Calculated properties

When LiNbMoO6 (space group R3) is calculated with r2SCAN meta-GGA, the heat of formation is -2.45 eV/atom. When cubic Li<sub>9</sub>NS<sub>3</sub> (space group Pm-3m) is calculated with HSE06 hybrid DFT, the calculated minimum direct band gap is 3.49 eV. When AgSeS (space group Pmn21) is calculated with GGA-PBEsol, the heat of formation is -0.04 eV/atom. We ran PBEsol, at 300 K with vibrations on Y3PaC2H4 (space group P-3m1) and found that its PBEsol volume at 300 K including vibrational effects is 13.53 Å3/atom. When vacancy-ordered double perovskite K<sub>2</sub>PdCl<sub>6</sub> is calculated with r2SCAN+rVV10, the cell volume per atom is 24.8 Å3/atom. In experiments on it, the volume is 24.86 Å³/atom (diffraction). We ran r2SCAN+rVV10 on cubic KTl<sub>2</sub>Bi (space group Fm-3m) and found that its crystallographic density D<sub>x</sub> is 8.52 g cm⁻³, its signed distance to the hull of all other phases (positive above) is 0 meV/atom, its cohesive energy is 2.29 eV/atom and its density of states at the Fermi energy is 0.16 per eV per atom. When CuAlCl4 (space group I-4) is calculated with r2SCAN meta-GGA, the cell volume per atom is 25.0 Å3/atom. When CuAlCl4 (Pna21) is measured, the volume is 25.06 Å³/atom (293 K, diffraction). When triclinic Ga<sub>3</sub>P<sub>3</sub>Se<sub>2</sub>S<sub>10</sub> (space group P1) is calculated with r2SCAN+rVV10, the heat of formation is -0.49 eV/atom. When hexagonal ZrRuSi (space group P-62m) is calculated with r2SCAN meta-GGA, the calculated energy band gap is 0.00 eV. Measurements on it find a band gap of 0 eV (Fe2P type, a metal, no gap). When orthorhombic AsO<sub>2</sub> (space group Pnma) is calculated with r2SCAN meta-GGA, the optical dielectric constant calculated with r2SCAN is 3.24. When Li2BeH4 (space group I-4) is calculated with r2SCAN meta-GGA, the high-frequency dielectric constant ε<sub>∞</sub> is 2.84, the min. optical phonon freq. (Γ point) is 279 cm⁻¹, the highest zone-centre vibrational frequency including the LO shift is 1739 cm⁻¹ and the mean wavenumber of the polar vibrational modes is 458 cm⁻¹. We ran HSE06 hybrid DFT on monoclinic CaZn(SeO<sub>3</sub>)<sub>2</sub> (space group P2<sub>1</sub>/c) and found that its calculated energy band gap is 5.31 eV. We ran r2SCAN+rVV10 on monoclinic RbTlMg<sub>3</sub>Te<sub>4</sub> (space group P2) and found that its cell volume per atom is 34.3 Å3/atom. We ran r2SCAN meta-GGA on trigonal Al<sub>5</sub>Si<sub>5</sub>C<sub>4</sub>N<sub>6</sub> (space group P3m1) and found that its heat of formation is -0.95 eV/atom. When trigonal Li<sub>5</sub>Pt<sub>4</sub> (space group P-3m1) is calculated with GGA-PBEsol, the crystallographic density D<sub>x</sub> is 10.85 g cm⁻³ and the density of states at the Fermi energy is 0.30 per eV per atom. When La3MgGa3Si2O14 (space group P321) is calculated with GGA-PBEsol, the crystallographic density D<sub>x</sub> is 5.28 g cm⁻³. We ran r2SCAN meta-GGA on rhombohedral LuY(BO<sub>3</sub>)<sub>2</sub> (space group R-3) and found that its highest hole effective mass in any crystal direction is 2.62 m0, its energy separation between the highest and second-highest valence bands at the VBM k-point is 0.80 eV, its minimum CB to CB+1 separation ΔE<sub>min</sub> around the CBM is 0.51 eV, its smallest separation ΔE<sub>min</sub> to the next band for near-edge hole states is 0.30 eV, its energy separation between the CBM and the opposite-spin conduction band edge is 0.00 eV and its depth of the highest opposite-spin valence state below the valence band maximum is 0.00 eV. We ran GGA-PBEsol on orthorhombic Mg<sub>3</sub>Cu<sub>2</sub>Sn<sub>3</sub> (space group Imm2) (compare: mixture) and found that its V<sub>PBEsol</sub> is 21.28 Å3/atom and its PBEsol formation energy is -0.124 eV/atom. When H3OF (space group Cc) is calculated with PBEsol, harmonic, the lowest zone-centre optic phonon wavenumber calculated with PBEsol (negative when imaginary) is 104 cm⁻¹, the ω<sub>max</sub>(Γ) (PBEsol, no NAC) is 3137 cm⁻¹, the PBEsol frequency of the softest cell-doubling mode (negative values denote imaginary modes) is 50 cm⁻¹, the most negative phonon frequency (PBEsol, 0 if no imaginary modes) is 0 cm⁻¹, the ω<sub>max</sub> (PBEsol phonons) is 3142 cm⁻¹ and the average phonon wavenumber in GGA-PBEsol is 1075 cm⁻¹. When monoclinic Ba<sub>2</sub>Bi<sub>2</sub>O<sub>2</sub>S<sub>3</sub> (space group C2/m) is calculated with r2SCAN meta-GGA, the magnetic moment is 0.00 Bohr magnetons per atom. We ran r2SCAN+rVV10 on Li3PO2S2 (space group Pc) and found that its heat of formation is -1.79 eV/atom. We ran r2SCAN meta-GGA on rhombohedral PbSn(BO<sub>3</sub>)<sub>2</sub> (space group R-3) and found that its cell volume per atom is 12.1 Å3/atom. When triclinic Pt<sub>2</sub>P<sub>3</sub>S (space group P-1) is calculated with r2SCAN meta-GGA, the high-frequency dielectric constant ε<sub>∞</sub> is 14.01, the min. optical phonon freq. (Γ point) is 58 cm⁻¹, the highest zone-centre vibrational frequency including the LO shift is 502 cm⁻¹ and the Pekar factor 1/ε<sub>∞</sub> − 1/ε_0 is 0.0062. When ThAlSi2 (space group P-3m1) is calculated with GGA-PBEsol, the temperature coefficient of resistivity (TCR) due to electron-phonon scattering at 300 K is 0.39 % per K. When monoclinic K<sub>3</sub>Cu<sub>4</sub>S<sub>4</sub> (space group C2/m) is calculated with r2SCAN+rVV10, for the best-conducting or the mean polarisation, the first plasmon energy E<sub>p</sub> (best-conducting or mean polarisation) is 1.55 eV. When tetragonal Al<sub>2</sub>Si<sub>5</sub>P<sub>3</sub> (space group I-4m2) is calculated with r2SCAN meta-GGA, the heat of formation is -0.25 eV/atom. We ran GGA-PBEsol on tetragonal SrPt<sub>3</sub>P (space group I4mm) and found that its Allen–Dynes logarithmic average frequency is 13.4 meV, its London penetration depth λ<sub>L</sub> in the clean limit is 69 nm, its ξ<sub>0</sub> (clean limit) is 64 nm, its spread of SC gap Δ(k) over the FS is 37 % and its electron–phonon coupling constant times mean square phonon energy is 275 meV². When Ti2O3F2 (space group Cmmm) is calculated with r2SCAN, of the electrons alone, at long wavelengths, the index of refraction (n) is 2.153 and the birefringence Δn is 0.568. When hexagonal MoTe<sub>2</sub> (space group P6<sub>3</sub>/mmc) is calculated with HSE06 hybrid DFT, the assured hole DOS mass m<sub>dh</sub> calculated with the HSE06 hybrid functional is 1.46 m0 and the HSE06 mean in-plane hole mass is 0.94 m0. We ran a calculation of effective masses (r2SCAN on HSE06+D3's structure, without spin-orbit coupling) on CuTe2I (space group P1) and found that its average hole effective mass is 1.14 m0, its m*<sub>DOS</sub>,e is 0.63 m0, its electron effective mass in the lightest direction is 0.12 m0, its effective electron mass m<sub>n</sub>* in the direction of largest mass is 2.17 m0, its splitting between the lowest and next conduction bands at the conduction band minimum is 0.57 eV and its hole DOS mass is 1.60 m0. When LiAu4 (space group I4/m) is calculated with r2SCAN meta-GGA, the heat of formation is -0.28 eV/atom. When tetragonal Tl<sub>3</sub>Cu<sub>2</sub>Se<sub>3</sub> (space group P4mm) is calculated with isotropic Eliashberg theory in PBEsol, the superconducting transition temperature from isotropic Eliashberg theory is 0.0 K.